Calculated properties

r2SCAN gives a (11-20) slab of CoIr3 (R-3m, #166) (4.0 Å thick film) (remark: doubtful) a surface energy of 2.89 J/m².
HISS predicts that a (001) slab of MnTiO4 (P2/c, #13) (4.9 Å thick film) (remark: not the ground state) has a largest spin moment on one atom of 2.709 μB.
PET-OMAD-S (machine-learned potential) gives Ag2GeS3 (Imm2, #44) a bulk modulus of 61 GPa.
HSE06 predicts that I substituting for Te in Cd2Zn2S3Te (R3m) (1 in 4) has a calculated widest gap near the Fermi level of 0.865 eV and a calculated gap between filled and empty levels of 0.000 eV.
evGW0@r2SCAN predicts that a Te substitutional on I in Zn2NI (Pnma, #62) (on 1 of 8 sublattice sites) has a calculated widest gap near the Fermi level of 1.416 eV and a calculated gap between filled and empty levels of 1.416 eV.
HSE06 gives a (001) slab of bcc elemental tantalum (11.5 Å thick film) (remark: doubtful: it includes the strain energy of another functional's geometry) a surface energy of 2.60 J/m². As measured, Ta (bcc, Im-3m) has a mean surface energy of 2.8 J/m².
HISS predicts that Mo3V3Sb2 (R32, #155) has a density of states within about 0.4 eV of the Fermi level of 0.468 states/eV per atom.
r2SCAN gives Zn3CuSc3Si2 (P-62m, #189) a formation energy of -0.64 eV per atom.
HSE12s predicts that neutral Ta on the Nb site (site 4 of 5) in Nb5TaAs2P4 (Cm, #8) (supercell size: 36 atoms) has a density of states within about 0.4 eV of the Fermi level of 0.158 states/eV per atom.
HISS predicts that PdEuGe3 (I4mm, #107) has a magnetic moment of 1.39 μB per atom.
r2SCAN+D3(BJ)-ATM gives a (100) slab of PdYAs (Pnma, #62) (13.9 Å thick film) a work function of 2.55 eV.
r2SCAN gives Mg2BaN2O8 (P-3, #147) a volume of 13.4 Å³ per atom.
PBEsol gives Cu2NiRh (R-3m, #166) a density of states within about 0.2 eV of the Fermi level of 1.167 states/eV per atom, a mean Fermi velocity of 2.957 10⁵ m/s, a spin polarisation near the Fermi level of -23.41 %, a shear modulus (Hill average) of 86.38 GPa, a Young's modulus (Hill average) of 228.0 GPa and an elastic constant C11 of 359.8 GPa.
r2SCAN gives Cd substituting for Y (site 1 of 2) in hexagonal YGaO3 (P63cm) (1 in 6) a net spin moment of the cell of 1 μB and a largest spin moment on one atom of 0.123 μB.
PBEsol predicts that Ta substituting for Sn in ilmenite-type ZnSnO3 (R-3) (7.14% Ta) has a calculated widest gap near the Fermi level of 1.500 eV and a calculated gap between filled and empty levels of 0.000 eV. Experiment gives undoped ZnSnO3 (R-3) a band gap of 3.7 eV (powder, optical absorption).
r2SCAN gives a (11-20) slab of Zn4CdSeTe4 (R3m, #160) (4.3 Å thick film) an ionization energy of 5.72 eV.
HSE06 gives Cr3W3Pt2 (R32) a calculated band gap of 0.00 eV.
PBEsol+DMFT gives Co2Ca2SiN (Immm, #71) a calculated band gap of 0.00 eV.
BEEF-vdW predicts that the (110) surface of Ti2Ga3 (P4/m) (17.6 Å film) has a work function of 3.92 eV.
MS-PBEl gives a freestanding sheet of InSbSTe2 (Pm, #6) (2L) (remark: doubtful) an ionization energy of 5.29 eV.
GW (G0W0@PBEsol) gives Ga2SeS (P2/m) a calculated smallest direct gap of 2.174 eV.
GAM predicts that CdCu2SiTe4 (Fmm2, #42) has an electron effective mass of 0.08 electron masses.
PBEsol gives neutral P on the Co site in CoRhP (P4/nmm, #129) (supercell size: 24 atoms) a density of states within about 0.4 eV of the Fermi level of 0.536 states/eV per atom.
HSE06 gives a neutral missing As atom (site 1 of 6) in Al2GaAs3 (Pm, #6) (24 atoms per supercell, pure elements as reference) (remark: doubtful: it includes the strain energy of another functional's geometry) a formation energy of 3.86 eV.